First-principles data

Task: estimate the LDA result for D019 Fe3Ga (P63/mmc) (-2% uniaxial strain along [0001]).
Answer: mean atomic volume 11.0 Å³ per atom
In the lab, unstrained Fe3Ga (Pm-3m) shows a volume of 12.67 Å³/atom (diffraction).

Task: estimate the r²SCAN result for Ruddlesden-Popper Ba2O4Zr.
Answer: mean atomic volume 16.9 Å³ per atom
When it is measured, the volume is 17.16 Å³/atom (diffraction).

Q: What does GGA-PBEsol give for BaO12S4Sc2 (P-1, No. 2) (lattice fixed to that of BaSc2Se4O12)?
A: The theoretical lowest direct band-gap energy E_dir is 3.556 eV.

Q: What does EAM (force field) give for AlAu3NiPd3 (Ama2, No. 40) (remark: doubtful: it relaxed to a cell whose proportions differ from the given one's by over 8%)?
A: The polycrystalline transverse sound velocity is 1.706 km/s and the θD from elastic constants is 230.5 K.

Q: What does HSE give for Cd3Zn3SSe5 (Cm)?
A: The formation enthalpy is -0.80 eV atom⁻¹.

Task: estimate the GGA-PBEsol result for CuO6PtSb2 (R3, No. 146).
Answer: mean atomic volume 12.7 Å³ per atom

Q: What does r²SCANh give for Pt2Se8SnZr (P1, No. 1) (+2% biaxial strain parallel to (001))?
A: The theoretical lowest direct band-gap energy E_dir is 1.549 eV.

Task: estimate the GGA-PBEsol result for Rb2Al2BiAsH2 (Pm) (-1.6% uniaxial strain along [010]) (remark: doubtful).
Answer: reciprocal of the direction-averaged inverse hole effective mass 0.221 mₑ

Q: What does HSE give for BaGa2Se4 (Cccm, No. 66)?
A: The theoretical lowest direct band-gap energy E_dir is 2.993 eV.

Task: estimate the LDA result for Li2Nb2Se3S (P3m1).
Answer: average electron effective mass 0.51 mₑ

Q: What does GGA-PBEsol give for InAl2As3 (Imm2) (+1% uniaxial strain along [001])?
A: The lattice parameter a is 4.094 angstrom, the b-axis lattice constant is 12.28 angstrom, the lattice parameter c is 5.870 angstrom, the D_calc is 4.430 g/cm3, the ⟨dNN⟩ is 2.484 angstrom and the shortest As–neighbor distance in the first coordination shell is 2.456 angstrom.

Q: What does GGA-PBEsol give for CuSTeY (R-3m, No. 166)?
A: The formation enthalpy is -1.14 eV atom⁻¹.

Task: estimate the MS2 result for MoP2V (P-3m1, No. 164) (remark: doubtful: it includes the strain energy of another functional's geometry).
Answer: configurational energy (P63/mmc ordering taken as zero) 32.94 meV per atom

Task: estimate the HSE result for CuMoSe4 (P-1, No. 2) (P-1 ordered phase, 0% dissimilar pairs).
Answer: theoretical bandgap 0.00 eV

Q: What does RPA@PBEsol give for IrRu (Pmma, No. 51) (remark: doubtful: it includes the strain energy of another functional's geometry)?
A: The formation enthalpy is -0.07 eV atom⁻¹.

Q: What does GGA-PBEsol give for Pd2ZrPb3 (Fmm2)?
A: The incompressibility is 93 GPa.

Q: What does HSE give for ZrTi5AlSb2 (Amm2)?
A: The average DOS within approximately ±0.2 eV of the Fermi level is 0.228 states/eV per atom.

Q: What does GGA-PBEsol give for ordered W0.75Mo0.25O3 (Pmm2, No. 25) (at 8 gigapascals)?
A: The mean atomic volume is 13.4 Å³ per atom.

Q: What does GGA-PBEsol give for TaTiIr10 (Pmmm) (-2% biaxial strain in the (001) plane)?
A: The average DOS within approximately ±0.4 eV of the Fermi level is 0.733 states/eV per atom, the E_strained − E_unstrained is 23.67 meV per atom and the mean in-plane normal stress in the tension-positive convention is -13.37 GPa.

Task: estimate the optB86b-vdW result for Co4Ge5Ta (P4/mmm, No. 123).
Answer: net spin moment 0.22 μB per atom

Q: What does BEEF-vdW give for Co2Sn3 (C2/m, No. 12) (remark: doubtful: it includes the strain energy of another functional's geometry)?
A: The formation enthalpy is 0.12 eV atom⁻¹.

Q: What does r²SCAN give for Li3S3TeV (R3m, No. 160)?
A: The incompressibility is 12 GPa.

Task: estimate the HSE result for Ca3O14Sc3Sn2Ta (P321, No. 150).
Answer: D_calc 4.607 g/cm3, ⟨dNN⟩ 2.019 angstrom, lattice parameter a 8.394 angstrom, lattice parameter c 5.301 angstrom and mean distance d_avg of the 4 nearest atoms from the Sn site 1.946 angstrom

Task: estimate the GAM result for FeO4Pt (Imm2, No. 44).
Answer: formation enthalpy -0.50 eV atom⁻¹

Q: What does MVS give for NSc4Si2 (I4/mmm, No. 139) (lattice fixed to that of Sc4Ge2N)?
A: The average DOS within approximately ±0.2 eV of the Fermi level is 0.840 states/eV per atom.

Q: What does PET-OMAD-S (machine-learned potential) give for I6Na2RbTl3 (C2/m, No. 12)?
A: The Voigt–Reuss–Hill shear modulus is 6.35 GPa, the Young's modulus E in the Hill approximation is 16.65 GPa, the Poisson's ratio from the Hill-averaged bulk and shear moduli is 0.311, the polycrystalline longitudinal elastic wave velocity vl is 2.092 km/s, the polycrystalline transverse sound velocity is 1.096 km/s and the θD from elastic constants is 107.2 K.

Q: What does LDA give for MgMoN2 (P3m1, No. 156) (P3m1 ordered phase, 25% dissimilar pairs) (remark: doubtful: it includes the strain energy of another functional's geometry)?
A: The configurational energy (P63/mmc ordering taken as zero) is 393.5 meV per atom.

Task: estimate the LDA result for Co2Ga2Se5 (P-3m1) (on the lattice of Mn2Ga2Se5).
Answer: average DOS within approximately ±0.2 eV of the Fermi level 0.468 states/eV per atom and maximum site-projected spin moment 0.329 μ_B

Task: estimate the r²SCAN+D3(BJ) result for V2Sn3S6Se4 (P3m1).
Answer: mean atomic volume 22.2 Å³ per atom

Q: What does r²SCAN give for V9MoW (Cm) (at 1.5 GPa)?
A: The average DOS within approximately ±0.4 eV of the Fermi level is 1.311 states/eV per atom.

Q: What does LDA give for CuNiRu (Imm2, No. 44) (at 2.5 gigapascals)?
A: The mean atomic volume is 11.4 Å³ per atom.

Q: What does SevenNet-l3i5 (machine-learned potential) give for O4TaTi (I-4m2, No. 119)?
A: The frequency of the lowest Γ-point optical mode (negative values denote imaginary frequencies) is 97.77 cm-1.